Simulation summary

Task: estimate the DFT (r2SCAN) result for orthorhombic V₂TeO₇ in P2₁2₁2₁, No. 19.
Answer: ρ 3.46 g/cc, signed distance to the hull of all other phases (positive above) 14 meV/atom and cohesive energy 5.19 eV/atom

As measured, Bi2CuO4 (phase not stated) has a band gap of 1.5 eV (photocathode material).
Task: estimate the r²SCAN+U+rVV10 result for triclinic Bi₂CuO₄ (bismuth cuprate) in P-1, No. 2.
Answer: theoretical band gap 1.89 eV

Q: What does DFT (r2SCAN) give for tetragonal ZnAlAsTe(001) in P-42₁m, No. 113?
A: The VBM depth below vacuum is 5.20 eV.

Task: estimate the r²SCAN+rVV10 result for hexagonal CsTaWN₄(21-30) in P6₃, No. 173.
Answer: surface energy 1.66 J/m^2

Task: estimate the BEEF-vdW result for orthorhombic Y₇Pd₂Au in Cmc2₁, No. 36.
Answer: net spin moment 0.28 μ_B/atom

Task: estimate the r²SCAN+rVV10 result for cubic Cs₂LiScCl₆ in Fm-3m, No. 225.
Answer: formation energy from the elements -2.47 eV/atom

Q: What does r²SCAN+rVV10 give for trigonal BaLa₂GeSe₂ in P-3m1, No. 164?
A: The modulus of rigidity is 33 GPa and the modulus of elasticity is 82 GPa.

Task: estimate the DFT (r2SCAN) result for orthorhombic Mn₅FeN₂ in Cmmm, No. 65.
Answer: ρ 6.34 g/cc, cohesive energy 4.12 eV/atom and electronic density of states at the Fermi level N(E_F) 0.46 per eV per atom

Q: What does DFT (r2SCAN) give for Rh5In6 in Immm?
A: The net spin moment is 0.00 μ_B/atom.

Task: estimate the DFT (r2SCAN) result for trigonal W₉Si₁₈N₃₆F in P3m1, No. 156.
Answer: net spin moment 0.00 μ_B/atom

Q: What does r²SCANh give for triclinic SrBi₁₂Sc₁₀ZrO₃₆ in P1, No. 1?
A: The formation energy from the elements is -2.50 eV/atom.

Task: estimate the DFT (r2SCAN) result for monoclinic La₂NiHfO₆(010) in P2₁/c, No. 14 (remark: on (010), next to Hf, La and O).
Answer: r²SCAN barrier height E_b for dissociative chemisorption of gaseous H₂ 0.15 eV

Q: What does DFT (r2SCAN) give for MnP-type ruthenium monophosphide?
A: The net spin moment is 0.00 μ_B/atom.

Q: What does DFT (r2SCAN) give for X2-yttrium oxyorthosilicate(31-2)?
A: The surface energy is 1.31 J/m^2.

Task: estimate the hybrid DFT (HSE06) result for monoclinic NaTmZrSe₄ in P2/c, No. 13 (remark: 4f levels left out).
Answer: theoretical band gap 1.75 eV

Measurements on Co2FeAl (Fm-3m) find a saturation magnetisation of 1.23 T (bulk). Measurements on CoFe0.5Al0.5 (Pm-3m) find an ordered moment of 2.68 μB (film, 10 nm, for Fe, 300 K, XMCD sum rules).
Q: What does DFT (r2SCAN) give for tetragonal Co₂FeAl in P4/mmm, No. 123?
A: The maximum local moment m_max is 2.97 μ_B, the μ_0M is 1.28 T, the magnitude of the spin polarisation of the Fermi-level density of states is 80 % and the FM stabilisation energy against the most favourable competing order is 114 meV per magnetic atom.

Q: What does DFT (r2SCAN) give for Al7O10 in C2/m?
A: The net spin moment is 0.00 μ_B/atom.

Task: estimate the DFT (r2SCAN) result for tetragonal VFe₅CoPd(001) in P4/mmm, No. 123 (slab: large).
Answer: r²SCAN adsorption energy of H -0.56 eV, r²SCAN adsorption energy of N -1.52 eV and E_ads(H) − E_ads(N) (r2SCAN) 0.96 eV

Task: estimate the r²SCAN+U result for trigonal BaBiMn₃AlO₇ in P31c, No. 159.
Answer: ρ 5.68 g/cc and signed distance to the hull of all other phases (positive above) 46 meV/atom

Task: estimate the r²SCAN+rVV10 result for BiF5 in Pnma.
Answer: formation energy from the elements -1.96 eV/atom

Q: What does DFT (r2SCAN) give for rhombohedral LiRhTe₂ in R-3m, No. 166?
A: The atomic volume is 23.1 Å³ per atom.

Q: What does DFT (r2SCAN) give for cubic FeCo₂Ni in F-43m, No. 216?
A: The atomic volume is 11.2 Å³ per atom.

Q: What does HSE06 without dispersion (on r²SCAN+D4's structures) give for triclinic Hg₂OCl₂ in P-1, No. 2 (scheme: MBD-FI, parts: layers)?
A: The HSE06 exfoliation energy without dispersion correction is 1.6 meV/Å^2.

Q: What does G0W0@r²SCAN, before the exciton give for monoclinic Li₅AuO₄ in C2/m, No. 12?
A: The theoretical G₀W₀ quasiparticle gap (excitonic effects neglected) is 4.78 eV.